How well do first-principles methods describe YbAuBi (F-43m)?

Volume. Calculations give 26.54 Å³/atom with r²SCAN+rVV10 and 27.07 Å³/atom with r2SCAN meta-GGA. Measurements give 26.74 Å³/atom (diffraction).